DFT results

| crystal | space group | case | functional | remark | calculated bandgap [eV] | observed |
|---|---|---|---|---|---|---|
| CdPtSn2O6 | Cmmm, #65 | at 3 GPa | r²SCAN | - | 0.0 | - |
| B1 magnesium telluride | - | - | TM | - | 0.6 | MgTe (zincblende, F-43m): band gap = 3.4 eV (direct, low temperature) |
| CdHg3Te4 | I-42m, #121 | at 1 GPa | LAK | - | 0.0 | - |
| YNi3Au2 | P6/mmm | on the lattice of YNi3Cu2 | HSE | - | 0.0 | - |
| AuAlS2 | Pccm, #49 | - | DD-PBE0 | - | 2.2 | - |
| Sr2CdO3 | Immm, #71 | on the lattice of Ca2CdO3 | HSE | - | 3.9 | - |
| Ba2ZnO3 | Cmc2_1, #36 | - | GGA-PBEsol | - | 1.9 | - |
| MgAgAl4 | C2/m, #12 | +2.4% biaxial strain in the (001) plane | HSE | - | 0.0 | - |
| GaAl6P2As5 | R3m, #160 | - | GGA-PBEsol | - | 1.2 | - |
| fergusonite lutetium niobate | C2/c, #15 | +2% biaxial strain in the (001) plane, other dimensions held | PBEsol0+SOC | - | 6.0 | - |
| Tl2AgBiCl6 | Fm-3m, #225 | - | PBE0@PBE | - | 3.5 | - |
| BaS3 | Aea2 | +2.4% uniaxial strain along [010], other dimensions held | DD-PBE0+SOC | - | 2.7 | BaS3 (P-421m): optical gap = 2.6 eV (give or take 0.1, at room temperature, from a Tauc plot of transmittance, on a polycrystalline film) |
| CdHg3TeSe3 | Cm, #8 | - | GGA-PBEsol | - | 0.0 | - |
| HfMoSi2C4 | P3m1, #156 | +2% biaxial strain in the (0001) plane, other dimensions held | HSE | - | 0.0 | - |
| Rb2P5N | Fmmm | - | DD-PBE0 | - | 1.7 | - |
| BaCu2O2 | I4_1/amd, #141 | +4.5% shear strain between [001] and [100] | HSE | - | 2.6 | - |
| BiIn2SbTe6 | Cm, #8 | +4.5% shear strain between [100] and [010] | r2SCAN+D3(BJ)+SOC | - | 0.0 | - |
| Ti2Cu2Si2AsP | P4mm | - | r2SCAN-L | - | 0.0 | - |
| MoWOF8 | Cm, #8 | - | vdW-DF-C09 | doubtful: the cells may be in different spin or electronic states, so their differences needn't come from the stated change | 0.3 | - |
| Ca2InSbO6 | C2/m, #12 | - | LDA | - | 2.2 | Ca2InSbO6 (P21/c): band gap = 4.5 eV (powder, diffuse reflectance) |
| YZrB4 | P6/mmm | - | LDA | - | 0.0 | - |
| B20 ruthenium monosilicide | - | -1% biaxial strain in the (111) plane | HSE | - | 0.6 | unstrained RuSi (P213): band gap = 0.26 eV (electrical transport) |
| LiNbO3-type ZnGeO3 | R3c | +3.6% shear strain between [1-100] and [11-20] | HSE12s | - | 4.1 | - |
| BaS2 (barium disulfide) | Immm, #71 | - | DD-PBE0 | - | 2.5 | BaS2 (C2/c): optical gap = 2.7 eV (give or take 0.1, taken as an indirect gap, at room temperature, from a Tauc plot of transmittance, on a polycrystalline film) |